{"formula": "NaY2GaSe4", "sg": "C2/m, monoclinic", "xc": "r²SCAN+rVV10", "cell volume per atom [Å3/atom]": 25.6}
{"formula": "K2VO2(PO4)", "sg": "P21/m, monoclinic", "xc": "r²SCAN", "cell volume per atom [Å3/atom]": 14.9, "experiment": "K2VO2(PO4) (P21/c): volume = 16.20 Å³/atom (296 K, diffraction)"}